Simulation summary

Compound & Symmetry & System & experiment & Method & Remark & Volume per atom [Å3/atom] \\
\hline
MgCdSe2 & Amm2 & - & - & PET-MAD-S 1.6 (machine-learned potential) & - & 28.6 \\
MnFeS2 & P-4m2 & - & - & DFT (LDA) & doubtful & 15.3 \\
ordered Mg0.5Zn0.25Hg0.25Se & Cm & - & - & DFT-HSE06 & - & 26.2 \\
ordered CaZn2Al0.5Ga1.5 & C222 & - & - & DFT-PBEsol & - & 18.5 \\
W3MoCu2Co10 & P4/mmm & - & - & MACE-MPA-0 (machine-learned potential) & - & 11.8 \\
ordered Hg0.2Zn0.8S0.4Te0.6 & R3m & -0.5% biaxial strain in the (0001) plane & - & PET-OMAD-S (machine-learned potential) & - & 25.3 \\
Sr4Sc2C & I41/amd & - & - & SevenNet-l3i5 (machine-learned potential) & - & 35.0 \\
ordered Sn0.25Ge0.75O & R-3m & - & - & SevenNet-0 (machine-learned potential) & doubtful: it relaxed to a cell whose proportions differ from the given one's by over 8% & 16.6 \\
Ga4AlN3As2 & Cm & - & - & DFT-r2SCAN & - & 15.0 \\
V10CuAu & C2/m & - & - & DFT-HSE06 & - & 13.3 \\
Ir2NiCuAl6 & Amm2 & - & - & DFT-r2SCAN & - & 13.5 \\
B2 TiAu & Pm-3m & - & volume = 17.23 Å³/atom (diffraction) & DFT (LDA) & doubtful & 16.3 \\